First-principles data

monoclinic AgAuS₄ in No. 13 was studied in GGA-PBEsol, where its calculated band gap equals 0.2 eV.
tetragonal Cu₂FeAl₂ in No. 139 was studied in MACE-MPA-0 (machine-learned potential), where its lowest optical phonon at the zone centre (negative if imaginary) equals 143.2 cm⁻¹.
Within r²SCAN, tetragonal In₄Cu₃Co in No. 123 is found to have a volume of 16 Å³/atom.
triclinic Ni₃ZnLa₄O₁₀ in No. 2 was studied in r²SCAN, where its volume equals 13 Å³/atom.
Within GGA-PBEsol, monoclinic ordered Hf₀.₅Ti₀.₅O₂ in No. 7 (remark: doubtful) is found to have a hole mass (harmonic mean over directions) of 2.635 m_e.
Within PBEsol+DMFT, trigonal FeBaSbO₆ in No. 149 is found to have a largest lasting moment of a d shell in the paramagnet of 2.925 μB and a largest instantaneous moment of a d shell of 3.180 μB.
Within HSE, cubic ordered Zn₀.₂₅Hg₀.₇₅Te in No. 215 is found to have a calculated smallest direct gap of 0.417 eV.
Within GGA-PBEsol, LuPdAl in Pnma (+3% uniaxial strain along [001]) is found to have a density of states within about 0.4 eV of the Fermi level of 0.483 states/eV per atom, an energy relative to the unstrained cell of 4.185 meV/atom and a uniaxial stress, positive in tension of 2.499 GPa.
tetragonal Ag₂Cu₂Rh₃ in No. 139 was studied in PBEsol+DMFT, where its largest lasting moment of a d shell in the paramagnet equals 0.298 μB, its largest instantaneous moment of a d shell equals 1.272 μB and its mass enhancement of the quasiparticles equals 1.295.
YbCu2 in Fd-3m was studied in PET-OMat-S (machine-learned potential), where its bulk modulus equals 96 GPa.
Within MVS, orthorhombic benzene (C₆H₆) is found to have a calculated smallest direct gap of 5.097 eV. In experiments on C6H6 (Pbca), the optical gap is 4.7 eV (lowest singlet exciton).
Within r²SCAN, BaPd5 in F-43m is found to have a volume of 19 Å³/atom.